1. BiSbTa10 (C2/m, no. 12): DFT-PBEsol (remark: doubtful: a label or description may not fit the structure that was computed) alloy formation enthalpy from the Cmmm parent compounds Ta5Bi and Ta5Sb 2.076 meV atom⁻¹
2. Zr12Si4O31F (Cm): GW (G0W0 from r2SCAN) theoretical largest Eg near the Fermi energy 4.471 eV, theoretical E_gap (HOMO-LUMO) 0.974 eV
3. Bi3InTe4(100) (I4/mmm, no. 139), 16.0 Å thick film: SevenNet-l3i5 (machine-learned potential) surface energy per unit area 0.11 J/m²
4. CSi2 (I4_1/amd, no. 141), nitrogen-for-carbon substitution (N_C), 1 of 10 replaced: DFT-PBEsol electronic density of states near the Fermi level (within about 0.4 eV) 0.277 states/eV per atom
5. Bi4As2S3 (P-3m1), Se substituting for As, 1 in 8: r2SCAN+D3(BJ) substitution energy -0.37 eV
6. BeSb2Si(110) (I-42d, no. 122), 12.3 Å thick film: DFT-HSE06 ionization energy 5.08 eV
7. CaCo3O12V4 (Im-3, no. 204): PBEsol+DMFT maximum dynamically screened moment of a d shell in the paramagnetic state 2.786 Bohr magnetons, largest instantaneous d-shell moment m_inst 2.841 Bohr magnetons
8. spinel MgO4V2 (Fd-3m, no. 227): vdW-DF (remark: not the ground state) electronic density of states near the Fermi level (within about 0.4 eV) 0.587 states/eV per atom, spin polarisation of the electronic states near the Fermi level 89.81 %, largest single-site spin moment (m_max) 1.830 Bohr magnetons; vs experimental value: ordered moment = 0.47 μB (for V, the component along c, at a low temperature, by neutron diffraction, on a single crystal)
9. ordered Sc0.75In0.25N(100) (I4/mmm, no. 139), 4.5 Å thick film: DFT (LDA) CBM depth below vacuum 2.98 eV
10. CSiV2 (P6_3/mmc, no. 194), neutral carbon antisite on the silicon site (C_Si), 32-atom host supercell, chemical potentials taken from the elemental phases: DFT-HSE06 (remark: doubtful: it includes the strain energy of another functional's geometry) formation energy E_f 3.33 eV
11. AsScTe(100) (P4/nmm, no. 129), 3.9 Å thick film: DFT-r2SCAN surface energy per unit area 0.41 J/m²
12. N2TaW (Cmc2_1, no. 36), hafnium-for-tantalum substitution (Hf_Ta), 1 of 8 replaced: DFT-r2SCAN electronic density of states near the Fermi level (within about 0.4 eV) 0.378 states/eV per atom